Sc5InO9 (space group Cm)
functional: r²SCAN
remark: doubtful: it includes the strain energy of another functional's geometry
energy of mixing from In2O3 and Sc2O3 in the C2/m structure: 14.83 meV/atom

GaInO3(0001) (space group R-3), 18.8 Å slab
functional: rSCAN
calculated smallest direct gap: 2.319 eV
expt.: bulk GaInO3 (β-Ga2O3 type, C2/m): band gap 3.3 eV (approximate)

InGaNAs(11-20) (space group P3m1), 5.4 Å slab
functional: PBEsol
electron affinity: 4.6 eV

ordered W0.5Mo0.5S1.5Te0.5 (space group P3m1)
functional: PBE+D3(BJ)
lattice constant a: 3.230 Å
lattice constant c: 12.52 Å

4H-cadmium(II) iodide, atomically thin sheet, 1L nanosheet
functional: LDA
ionization energy: 6.4 eV

CuZn(11-20) (space group R-3m), 6.5 Å slab
functional: LDA
surface energy: 1.7 J/m²

YScAlN3(100) (space group C2/m), 9.6 Å slab
functional: PBE
ionization energy: 3.2 eV

wurtzite MgS (space group P63mc), (10-10) surface, 7.0 Å film
functional: r²SCAN
mean distance to the nearest neighbour: 2.360 Å
distance between the film's outermost nuclei: 4.943 Å
shortest distance between two atoms: 2.326 Å

Ba2SrPbHf4O12 (space group I4/mmm)
functional: r²SCAN
remark: doubtful
hole mass (harmonic mean over directions): 1.370 m_e

zinc blende gallium(III) arsenide (space group F-43m)
functional: optB88-vdW
calculated band gap: 0.0 eV
expt.: band gap 1.4 eV (cubic, 298 K)

TaSnS3Se (space group Pm), atomically thin sheet, 1L nanosheet
functional: r²SCAN+D3(BJ)
remark: doubtful
work function: 5.4 eV

Ga3AlO6 (space group Cm)
functional: PBE
formation energy: -2.1 eV per atom

Pd3Zn (space group P63/mmc)
functional: PBE
formation energy: -0.3 eV per atom

rutile germanium oxide (space group P42/mnm)
functional: SCAN
calculated widest gap near the Fermi level: 1.719 eV
calculated gap between filled and empty levels: 1.719 eV
expt.: band gap 4.68 eV (rutile, 10 K, optical absorption)

In2GaAs2Sb (space group P3m1)
functional: r²SCAN+D4
density of states within about 0.4 eV of the Fermi level: 0.050 states/eV per atom

K2MgH2F2(001) (space group I4/mmm), 19.9 Å slab
functional: PBE
ionization energy: 4.3 eV